Q: What does HSE06+D3 give for α-hafnium chloronitride?
A: The calculated least direct gap is 3.29 eV, the density is 6.74 g/cm³ and the energy above competing phases is 49 meV/atom.
Measurements on HfNCl (R-3m) find a smallest direct gap of 4.0 eV (powder, optical spectroscopy).

Q: What does r2SCAN give for BaCl2 (space group P-62m)?
A: The volume is 29.4 Å³/atom.
Experimentally, BaCl2 (Fm-3m) has a volume of 32.95 Å³/atom (diffraction).

Q: What does PBEsol, quasi-harmonic to first order give for AsPb3Zr5 (space group P6_3/mcm)?
A: The mean linear thermal expansion from 300 to 1000 K by PBEsol is 10.3 10⁻⁶/K, the mean linear thermal expansion at 300 K by PBEsol is 9.9 10⁻⁶/K, the mean Grüneisen parameter at 300 K by PBEsol is 1.76 and the thermal pressure coefficient at 300 K by PBEsol is 3.27 MPa/K.

Q: What does HSE06 give for Ba5C12CdN12O12 (space group R-3)?
A: The calculated least direct gap is 5.73 eV.

Q: What does HSE06 give for Cd3O11RbV3 (space group P2_1/c)?
A: The calculated least direct gap is 4.60 eV.

Q: What does scattering in proportion to the density of states in r²SCAN with spin-orbit coupling give for Li2CeP2 (space group P-3m1) (temperature: 600, doping: 21)?
A: The Seebeck coefficient with 10²¹ electrons per cm³ at 600 K, with scattering in proportion to the density of states is -426 μV/K and the Seebeck coefficient with 10²¹ holes per cm³ at 600 K, with scattering in proportion to the density of states is 192 μV/K.

Task: estimate the r²SCAN+rVV10 result for F2Sr2Tl (space group I4/mmm).
Answer: formation energy -2.72 eV/atom

Task: estimate the optB86b-vdW result for CdZnSe2 (space group R3m).
Answer: formation energy -0.60 eV/atom